DFT results

Compound  Space group  Case  Functional  Result  lab value
ZrCu2In  Fm-3m, No. 225  -  MACE-MPA-0 (machine-learned potential)  volume per atom 16.7 Å^3/atom  volume 16.15 Å³/atom (diffraction)
ZrTaCoSi2  I-4m2  (100) surface, 7.5 Å film  HSE12s  net spin moment 0.25 μB per atom  -